Simulation summary

* tetradymite-type Sb2Te2Se: HSEsol cell volume per atom 30 Å3/atom; vs experiment: volume 30.32 Å³/atom (302 K, diffraction)
* RbCoF3 [Pm-3m, No. 221]: AM05 cell volume per atom 14 Å3/atom
* α-NbO2 [I41/a]: r2SCAN meta-GGA cell volume per atom 12 Å3/atom; vs experiment: volume 11.59 Å³/atom (diffraction)
* orthorhombic Cs2SO4: HSE06 hybrid DFT cell volume per atom 21 Å3/atom; vs experiment: volume 20.00 Å³/atom (diffraction)